First-principles data

With DFT-PBEsol, we obtain for ordered Sc$_{0.25}$In$_{0.25}$Al$_{0.5}$N (space group Aem2, No. 39) an atomic volume of 12.5 Å3/atom. Calculations on Fe7Ni (space group P-6m2) (-1% uniaxial strain along [0001]) with PET-OMat-S (machine-learned potential) yield an atomic volume of 10.3 Å3/atom. With PBE+D3(BJ), we obtain for W3ReS4Se4 (space group P3m1, No. 156) an atomic volume of 18.4 Å3/atom. Calculations on TaIr$_{3}$O$_{8}$ (space group Cmmm, No. 65) ([001] axis strained uniaxially by -2.25%) with DFT-PBE yield an atomic volume of 11.3 Å3/atom. With DFT-PBE, we obtain for Au$_{2}$AgIn (space group P$\bar{6}$m2, No. 187) (external pressure of 0.5 GPa) an atomic volume of 22.1 Å3/atom. Calculations on HfCo$_{6}$Ge$_{4}$Si$_{2}$ (space group P$\bar{6}$m2, No. 187) ((11$\bar{2}$0) plane strained biaxially by +2%) with DFT (r2SCAN) yield an atomic volume of 12.8 Å3/atom. Calculations on rock-salt CdS with DFT-PBEsol yield an atomic volume of 19.8 Å3/atom. In the lab, CdS (F-43m) shows a volume of 24.81 Å³/atom (diffraction). With PET-OMat-S (machine-learned potential), we obtain for TaGe2 (space group P6222) (-1.5% uniaxial strain along [0001]) an atomic volume of 16.4 Å3/atom. In the lab, unstrained TaGe2 (P6222) shows a volume of 15.79 Å³/atom (diffraction). With GFN1-xTB (tight binding), we obtain for ZrTi$_{5}$N$_{6}$ (space group C2/m, No. 12) ([010] axis strained uniaxially by +1.2%) an atomic volume of 9.3 Å3/atom. With revPBE+D3(BJ), we obtain for InTe (space group C2/m, No. 12) (remark: doubtful: it relaxed to a cell whose proportions differ from the given one's by over 8%) an atomic volume of 29.6 Å3/atom. Experimentally, InTe (Fm-3m) has a volume of 29.22 Å³/atom (diffraction). Calculations on ordered W$_{0.25}$Mo$_{0.75}$Se$_{0.5}$Te$_{1.5}$ (space group P3m1, No. 156) ((0001) plane strained biaxially by +1.2%) with r2SCAN+rVV10 yield an atomic volume of 24.8 Å3/atom. With DFT (r2SCAN), we obtain for ordered K$_{0.4}$Na$_{0.6}$F (space group I4/mmm, No. 139) an atomic volume of 15.2 Å3/atom. Calculations on Sn$_{2}$CGe (space group P6$_{3}$mc, No. 186) with DFT-PBE yield an atomic volume of 22.6 Å3/atom. Calculations on CrCS (space group Pmn21) (+0.8% biaxial strain in the (001) plane) with SCAN yield an atomic volume of 11.4 Å3/atom. Calculations on Co$_{7}$Cu$_{3}$ (space group P3m1, No. 156) with EAM (force field) yield an atomic volume of 11.3 Å3/atom. With PET-OMAD-S (machine-learned potential), we obtain for ordered Hf$_{0.75}$Ti$_{0.25}$O$_{2}$ (space group Pmm2, No. 25) an atomic volume of 10.6 Å3/atom.